Simulation summary

r2SCAN+rVV10 run on orthorhombic GeSe finished: mean atomic volume = 23.6 Å3/atom; vs measured: volume = 22.57 Å³/atom (diffraction)
r2SCAN+D4 run on dehydroxylated pyrophyllite (Al2Si4O11) in P-1 finished: mean atomic volume = 12.8 Å3/atom; vs measured: volume = 13.02 Å³/atom (diffraction)
DFT-r2SCAN run on Cr2Os7C in P-6m2 finished: mean atomic volume = 12.7 Å3/atom
r2SCAN+rVV10 run on In2Te in P4/nmm finished: mean atomic volume = 29.2 Å3/atom